In4AlP2As3 [R3m] / DFT-r2SCAN / atomic volume 26 A^3/atom
PbSc2RuO6 [R3], +1% biaxial strain in the (0001) plane / DFT-r2SCAN / atomic volume 13 A^3/atom
PbSb2O6-type strontium metaantimonate [P-31m] / DFT-PBEsol / atomic volume 15 A^3/atom; vs experiment: volume 14.35 Å³/atom (294 K, diffraction)
Au5Sr [P6/mmm] / DFT-r2SCAN / atomic volume 21 A^3/atom; vs experiment: volume 21.10 Å³/atom (diffraction)
B2 InRh, (110) in-plane biaxial strain of -1.6% / DFT (LDA) / atomic volume 16 A^3/atom; vs experiment: unstrained InRh (Pm-3m): volume 16.32 Å³/atom (diffraction)
B2 MnNi [Pm-3m], uniaxial [001] strain of +3% / PET-OMat-S (machine-learned potential) / atomic volume 12 A^3/atom; vs experiment: unstrained MnNi (Pm-3m): volume 13.23 Å³/atom (diffraction)
Al2BAs3 [P3m1], +2% biaxial strain in the (0001) plane / MACE-MPA-0 (machine-learned potential) / atomic volume 21 A^3/atom
ordered Hf0.5Ti0.5S2 [P-3m1], (0001) in-plane biaxial strain of +2.4% / SCAN+rVV10 / atomic volume 22 A^3/atom
PdTa [P4/nmm], (001) in-plane biaxial strain of -1.5% / DFT-r2SCAN / atomic volume 16 A^3/atom
HfRhNiCu [Pmmm], +1.6% biaxial strain in the (001) plane / r2SCAN+rVV10 / atomic volume 14 A^3/atom
SnRb2As2 [Ibam] / optB88-vdW / atomic volume 37 A^3/atom; vs experiment: volume 36.15 Å³/atom (diffraction)
Zr2Se [P4/nmm] / vdW-DF3-opt1 / atomic volume 21 A^3/atom; vs experiment: Zr2Se (Pnnm): volume 19.98 Å³/atom (diffraction)
AlPO4 (aluminium phosphate) [P2/c] / CHGNet 0.3.0 (machine-learned potential) / atomic volume 8 A^3/atom; vs experiment: AlPO4 (P3121): volume 12.86 Å³/atom (diffraction)
ordered GaP0.25Sb0.75 [R3m] / DFT-PBEsol / atomic volume 26 A^3/atom
NiFeMn2 [Pmm2] / DFT (LDA) / atomic volume 10 A^3/atom
AlSb (aluminum antimonide) [F-43m], (111) in-plane biaxial strain of -2% / DFT-r2SCAN / atomic volume 29 A^3/atom; vs experiment: unstrained AlSb (F-43m): volume 28.86 Å³/atom (diffraction)
AgScO2 [P63/mmc] / DFT-PBEsol / atomic volume 14 A^3/atom
ZnCu3 [Pmm2] / MACE-MPA-0 (machine-learned potential) / atomic volume 12 A^3/atom
TlHF2 [R-3m], uniaxial [0001] strain of -0.5% / DFT-r2SCAN / atomic volume 19 A^3/atom
ordered ZnAl0.5Ga0.5PO [Pc] / DFT-r2SCAN / atomic volume 16 A^3/atom
antiperovskite AuCa3N, uniaxial [001] strain of +2.4% / MS-PBEl / atomic volume 24 A^3/atom; vs experiment: unstrained AuCa3N (Pm-3m): volume 22.42 Å³/atom (diffraction)
VTa2Si6 [C222] / DFT-PBEsol / atomic volume 14 A^3/atom
InAlPSb [Pmc21] / DFT-r2SCAN / atomic volume 27 A^3/atom
Hf2GaGe3 [R-3m] / WC / atomic volume 18 A^3/atom